DFT results

- Ba₃GeO in Pm3̄m: DFT (PBEsol) formation energy -1.38 eV/atom
- CaSi₂ in I4₁/amd: HSE06 hybrid DFT formation energy -0.32 eV/atom [experiment: CaSi2 (R-3m): formation enthalpy -113 kJ/mol (give or take 0.017, at 298 K, from vapour pressures by Knudsen effusion)]
- Zr2C in P-3m1: RPA@r2SCAN formation energy -0.68 eV/atom
- GeSe₄Sn in I4̄, 3:3 superlattice: r2SCAN+D3(BJ) (remark: doubtful: it includes the strain energy of another functional's geometry) formation energy -0.34 eV/atom
- Se₄WZr in Cm: HSE06+D3(BJ) (remark: doubtful: it includes the strain energy of another functional's geometry) formation energy -0.88 eV/atom
- LaAu4Ag in F-43m: PET-OMat-S (machine-learned potential) formation energy -0.48 eV/atom
- α2-AlTi₃: rSCAN (remark: doubtful: it includes the strain energy of another functional's geometry) formation energy -0.31 eV/atom [experiment: formation enthalpy -101.2 kJ/mol (from fcc Al and alpha-Ti)]
- B₂PuRh₃ in P6/mmm: PET-OMat-S (machine-learned potential) formation energy -0.58 eV/atom
- Au₂Cd₄Pd in P4̄m2: r2SCAN meta-GGA formation energy -0.18 eV/atom
- Pt₂Sc₃ in P3̄m1: HSE06 hybrid DFT formation energy -1.23 eV/atom
- As₂Ir₃La₂NiP₂ in P2, 2:2 superlattice: DFT (PBEsol) formation energy -0.95 eV/atom
- CsHTe in P2₁/m: r2SCAN meta-GGA formation energy -0.68 eV/atom
- NbAgIrCu in Pmmm: RPA@r2SCAN formation energy 0.11 eV/atom
- SrY2H8 in P4/mmm: r2SCAN meta-GGA formation energy -0.50 eV/atom
- fluorite-type SnO2 in Fm-3m: HSE06 hybrid DFT formation energy -1.38 eV/atom [experiment: SnO2 (P42/mnm): formation enthalpy -590 kJ/mol]
- TaTiIr2Rh2Zn2 in P-4m2, 1 + 1 superlattice: AM05 (remark: doubtful: it includes the strain energy of another functional's geometry) formation energy -0.63 eV/atom
- AlFe₄GaTi₂ in P4/mmm, 1:1 superlattice: DFT (PBEsol) formation energy -0.41 eV/atom
- Br₂I₂Ti in Cmmm: RPA@r2SCAN formation energy -1.13 eV/atom
- Mo₃Si₂W₃ in R3̄, 2:2 superlattice: r2SCAN+D3(BJ)-ATM+SOC formation energy -0.20 eV/atom
- TiVB2 in Amm2, 1 + 1 superlattice: r2SCAN-L (remark: doubtful: it includes the strain energy of another functional's geometry) formation energy -0.84 eV/atom
- CuHf in P4/nmm: rSCAN formation energy -0.16 eV/atom
- MoPt in Pmma: DFT (PBEsol) formation energy -0.36 eV/atom
- In₂Rh in P4/mmm: HSE06 hybrid DFT (remark: doubtful: it includes the strain energy of another functional's geometry) formation energy -0.51 eV/atom
- chalcopyrite-type P₂SnZn: r2SCAN meta-GGA formation energy -0.27 eV/atom [experiment: formation enthalpy -86.6 kJ/mol]
- Ag₂HgPd₄Zn in P4/mmm, 1:1 superlattice: HSE06 hybrid DFT (remark: doubtful: it relaxed to a cell whose proportions differ from the given one's by over 8%) formation energy -0.36 eV/atom
- TiMoCu in P4/nmm: r2SCAN meta-GGA formation energy -0.17 eV/atom
- CrNV in P31m, 1:1 superlattice: PET-OMat-S (machine-learned potential) formation energy -0.73 eV/atom
- SeTeZr in P3̄m1: rev-vdW-DF2 formation energy -1.13 eV/atom
- Ba₂PdSr₃ in Immm: MS-PBEl (remark: doubtful: it includes the strain energy of another functional's geometry) formation energy -0.19 eV/atom
- NbPt₃ in I4/mmm: DFT (PBEsol) formation energy -0.68 eV/atom
- As₂Mg₂Sr in I4/mmm: r2SCAN meta-GGA formation energy -1.03 eV/atom
- CrP in P6₃/mmc: r2SCAN+rVV10 (remark: doubtful: it includes the strain energy of another functional's geometry) formation energy -0.42 eV/atom [experiment: CrP (Pnma): formation enthalpy -124 kJ/mol (give or take 0.044, at 298 K, by chemical transport)]